r2SCAN gives monoclinic Y2PtZrO6 (space group C2/m, #12) an incompressibility of 180 GPa.
r2SCAN predicts that TiMnGe2 (space group Pbam) has an incompressibility of 114 GPa.
r2SCAN predicts that triclinic Be4Al7BO16 (space group P1, #1) has an incompressibility of 230 GPa.
r2SCAN predicts that tetragonal Fr2HgO2 (space group I4/mmm, #139) has an incompressibility of 24 GPa.
PBEsol gives tetragonal YFe2Al2C (space group P4/mmm, #123) an incompressibility of 162 GPa.
PBEsol predicts that tetragonal MgFeGe (space group P4/nmm, #129) has an incompressibility of 97 GPa.
PBEsol predicts that rocksalt zinc oxide has an incompressibility of 188 GPa. Experimentally, it has a bulk modulus of 191 GPa (powder, 300 K, X-ray P-V-T Birch-Murnaghan fit).
r2SCAN gives zircon-type ScVO4 (space group I41/amd) an incompressibility of 165 GPa. As measured, it has a bulk modulus of 178 GPa (zircon, 300 K, high-pressure powder XRD).
r²SCAN+rVV10 predicts that 2H-SnS2 (space group P-3m1) has an incompressibility of 36 GPa. In the lab, it shows a bulk modulus of 27.9 GPa.
r²SCAN+rVV10 predicts that tetragonal CdIn2GeAs4 (space group I-42m, #121) has an incompressibility of 62 GPa.
r²SCAN+rVV10 predicts that monoclinic MnAlO3(OH) (space group Pm, #6) has an incompressibility of 204 GPa.
r2SCAN predicts that Sc2WNiOs4B2 (space group P4/mbm) has an incompressibility of 275 GPa.
PBEsol predicts that hexagonal FeRu (space group P63/mmc, #194) has an incompressibility of 267 GPa.
r²SCAN+rVV10 predicts that orthorhombic CaHgSn (space group Pnma, #62) has an incompressibility of 51 GPa.
r2SCAN gives monoclinic HgMnS2 (space group C2/m, #12) an incompressibility of 37 GPa.
PBEsol gives tetragonal Li3Co2Pt7Ga4 (space group P4/nmm, #129) an incompressibility of 181 GPa.